GaIn3As4 in Amm2, #38, at 6 GPa by PET-OMat-S+D3(BJ) (machine-learned potential) -> volume 24.9 Å³ per atom
4H-SrMnO3 in P63/mmc, +2.4% uniaxial strain along [1-100] by PBEsol (remark: not the ground state) -> lattice constant a 5.512 Å, lattice constant c 9.021 Å, density 5.416 g/cm³, mean distance to the nearest neighbour 2.047 Å, shortest distance from Sr to its first shell of neighbours 2.694 Å, longest distance from Sr to its first shell of neighbours 2.868 Å [experiment: unstrained SrMnO3 (4H hexagonal, P63/mmc): a = 5.453, c = 9.084 Å (X-ray powder diffraction)]